## NaCl-type InAs
SevenNet-0 (machine-learned potential) results
volume: 23.8 Å³ per atom
measured: InAs (F-43m): volume = 27.79 Å³/atom (diffraction)

## NbZrP (space group Pnma, no. 62), +2.4% biaxial (001) strain at constant perpendicular cell length
PBEsol results
density of states within about 0.4 eV of the Fermi level: 0.450 states/eV per atom
energy relative to the unstrained cell: 24.71 meV/atom
mean in-plane stress, positive in tension: 9.668 GPa

## TaY₃O₇ (space group Cmcm, no. 63)
PBE results
theoretical band gap: 3.67 eV

## BaMnSn2 (space group I4/mmm)
BLYP results
density of states within about 0.2 eV of the Fermi level: 0.857 states/eV per atom
largest spin moment on one atom: 3.483 μB

## B1 PbS, 1 GPa
PBE results
mean electron mass: 0.15 electron masses
measured: PbS (halite, Fm-3m) at ambient pressure: electron mass = 0.16 m_e

## TaC (space group P63/mmc), at 3 GPa
SevenNet-0 (machine-learned potential) results
shear modulus (Hill average): 46.98 GPa
Young's modulus (Hill average): 132.8 GPa
enthalpy relative to the rocksalt structure: 233.8 meV/atom
measured: TaC (B1, Fm-3m) at ambient pressure: shear modulus = 220 GPa (300 K); TaC (Fm-3m) at ambient pressure: Young's modulus = 560 GPa

## NiRu (space group R-3m, no. 166)
PBEsol results
volume: 12.0 Å³ per atom

## TiNBr (space group Cmmm, no. 65), 6 GPa
PBE results
theoretical band gap: 0.00 eV